DFT results

GGA-PBEsol run on AlNbO4 (aluminum niobium oxide) [P2/c] finished: modulus of rigidity (Hill average) = 90.66 GPa, E_VRH = 237.7 GPa, polycrystalline Poisson's ratio ν (Hill average) = 0.311, speed of sound (longitudinal, polycrystalline) = 8.063 km/s, polycrystalline transverse sound velocity = 4.224 km/s
r²SCAN run on AgCu2 intermetallic [P-3m1] finished: E_form = 0.12 eV atom⁻¹
HSE run on MnS2 (manganese sulfide) [R-3m], 2D sheet, 4 ML (remark: doubtful) finished: calculated band gap = 0.42 eV; vs measured: bulk MnS2 (Pa-3): band gap 2.0 eV (approximate value quoted from Zhou et al.)
r²SCAN run on SrZn2AlSi [I4mm], neutral Al vacancy, 25-atom cell finished: DOS within ~0.4 eV of EF = 0.308 states/eV per atom
HSEsol run on NiCu4Al2 intermetallic [Cm], (010) facet, 5.4 Å thick (remark: doubtful) finished: DOS within ~0.2 eV of EF = 0.234 states/eV per atom
PET-OMat-S (machine-learned potential) run on In4HgSe3 (indium mercury selenide) [Pmn21] finished: bulk modulus = 25 GPa
LDA run on MgPb3S4 (magnesium lead sulfide) [R-3m], (11-20) facet, 6.1 Å thick finished: ionization potential = 4.89 eV
r²SCAN run on SrRuFeO6 (strontium ruthenium iron oxide) [P312], (11-20) facet, 5.0 Å thick finished: E_vac − E_CBM = 5.21 eV
PBEsol+DMFT run on Cs2NaMnH6 (cesium sodium manganese hydride) [P-3m1], (11-20) facet, 6.2 Å thick finished: calculated band gap = 0.00 eV
GGA-PBEsol run on MgCu2V2O8 (magnesium copper vanadium oxide) [C2/m], F_O center (next to 2 Cu and 1 V), on 1 of 16 sublattice sites (remark: not the ground state) finished: ΔE_sub = -0.69 eV
r2SCAN+D3(BJ) run on ordered In0.6Ga0.4As [C2], (100) facet, 14.0 Å thick finished: γ_surf = 1.14 J m⁻²
AM05 run on Mg6IrPd2 [P-3m1], neutral Mg vacancy (next to 1 Ir, 3 Mg and 3 Pd), 36-atom cell finished: DOS within ~0.4 eV of EF = 0.399 states/eV per atom